crystal & symmetry & method & remark & result & experiment \\
\hline
orthorhombic Ba2BiFeS5 (barium bismuth iron sulfide) & No. 62 & r²SCAN0 & in its own antiferromagnetic order & net moment 0.00 μB/atom & - \\
monoclinic Ag2MoI4O14 & No. 15 & PBE & - & volume 15.7 Å³/atom & volume = 14.80 Å³/atom (293 K, diffraction) \\
demicheleite-(Br) (bismuth sulfide bromide) & No. 62 & SCAN & - & lattice constant a 8.290 Å; lattice constant b 4.061 Å; lattice constant c 10.086 Å & a = 8.02, b = 4.01, c = 9.7 Å (diffraction, on the paper's own axes) \\
orthorhombic BaLa2In2S7 (barium lanthanum indium sulfide) & No. 55 & revTPSS & - & volume 24.5 Å³/atom & - \\
delta-erbium sesquisulfide & - & r²SCAN0 & - & volume 23.0 Å³/atom & volume = 22.95 Å³/atom (diffraction) \\
ErCl3 & C2/m & revPBE & it relaxed far from the starting structure & volume 44.9 Å³/atom & - \\
MnP-type nickel monosilicide & No. 62 & r2SCAN & - & volume 11.9 Å³/atom & volume = 12.10 Å³/atom (diffraction) \\
K2Cd(CN)4 & Fd-3m & HSE06 & - & calculated band gap 7.72 eV & - \\
PdGa & P213 & r²SCAN0 & - & energy of formation -0.82 eV/atom & formation enthalpy = -143 kJ/mol (give or take 0.024, by high-temperature direct synthesis calorimetry) \\
trigonal lead germanate & No. 143 & SCAN & - & volume 17.1 Å³/atom & volume = 16.76 Å³/atom (diffraction) \\
B11 ZrAg & P4/nmm & r²SCAN+D4 & - & energy of formation -0.11 eV/atom & - \\
monoclinic K3Mo10O30 (potassium molybdenum oxide) & No. 12 & LDA & - & energy of formation -2.29 eV/atom & - \\
chalcopyrite zinc tin phosphide & - & r²SCAN0 & - & isotropic shear modulus 45.8 GPa; isotropic Young's modulus 115 GPa; isotropic Poisson's ratio 0.255; elastic constant C11 118 GPa; elastic constant C12 57.2 GPa; elastic constant C13 57.9 GPa & - \\
orthorhombic LaNi12B6 (lanthanum nickel boride) & No. 36 & optB88-vdW & - & spin moment of Ni 0.00 μB & - \\
alamosite (lead metasilicate) & - & HSE06, corrected for spin-orbit coupling & - & calculated least direct gap 4.15 eV & - \\
InVO4 & Cmcm & PBEsol & - & isotropic shear modulus 42.0 GPa; isotropic Young's modulus 108 GPa; isotropic Poisson's ratio 0.281; elastic constant C11 201 GPa; elastic constant C12 64.5 GPa; elastic constant C13 73.2 GPa & - \\